Calculated properties

| crystal | symmetry | case | experiment | theory | remark | result |
|---|---|---|---|---|---|---|
| Sn4S5Se3 | R3m | +1.6% biaxial strain in the (0001) plane, other dimensions held | - | MACE-MPA-0 (machine-learned potential) | - | total energy per atom referenced to zero strain 3.421 meV per atom; average in-plane stress (tensile positive) 1.335 GPa |
| VFeP₂S₆ | C2 | 2 GPa | - | r2SCAN | - | maximum local spin moment 3.243 μ_B |
| sodium chloride | - | - | volume = 22.19 Å³/atom (diffraction) | LDA | - | cell volume per atom 21 Å³ per atom |
| HfZrNbN₃ | P3m1 | +2.4% equibiaxial strain in (0001) | - | r2SCAN | - | calculated band gap 0.0 eV |
| alpha-silicon nitride | P31c | - | volume = 10.49 Å³/atom (diffraction) | MACE-MPA-0 (machine-learned potential) | - | cell volume per atom 11 Å³ per atom |
| 4H-silicon carbide | P6₃mc | P63mc (form 1) before relaxation | formation enthalpy = -66.6 kJ/mol (4H) | PBE+D3(BJ) | doubtful: it includes the strain energy of another functional's geometry | E_form -0.3 eV atom⁻¹ |
| TaAl | Cmmm | - | - | PBEsol | - | bulk modulus B 161 GPa |
| ordered Al₀.₅In₀.₅ | R3̄m | - | - | PBEsol | - | calculated band gap 0.0 eV |
| Sc₂GaN₃ | P3̄m1 | - | - | PBEsol | - | lattice parameter a 3.128 Å; lattice parameter c 7.503 Å; crystal density 5.267 g/cm3; mean NN distance 2.185 Å; minimum distance from N to its nearest neighbors 2.157 Å; largest N–ligand distance in the first coordination shell 2.227 Å |
| L12 TiCo3 | Pm-3m | - | a = 3.571 Å (diffraction) | PBE | - | lattice parameter a 3.602 Å; crystal density 7.986 g/cm3; mean NN distance 2.547 Å |
| calcium-ferrite-type CaCo₂O₄ | - | +1% [100] uniaxial strain | - | HSE06 | - | calculated band gap 3.5 eV |
| Ag₂CuSn | Pm | - | - | r2SCAN | - | density of states within about 0.2 eV of the Fermi energy 0.259 states/eV per atom |
| ordered Cd₀.₅Zn₀.₅C₂N₂S₂ | I4̄ | under uniaxial strain of +2.4% in the [001] direction, other dimensions fixed | - | PBEsol | - | mean NN distance 1.459 Å; minimum distance from C to its nearest neighbors 1.175 Å; largest C–ligand distance in the first coordination shell 1.175 Å |
| MnPtAs | F4̄3m | - | - | r2SCAN | - | net magnetization 1.4 μ_B/atom |
| Pb2MgS2Se | P-3m1 | +3% biaxial strain in the (0001) plane, other dimensions held | - | r²SCAN+rVV10 | - | calculated min. direct gap 1.155 eV |
| Ta3Si5Ge8 | Pmm2 | - | - | PBE | - | density of states within about 0.4 eV of the Fermi energy 0.566 states/eV per atom |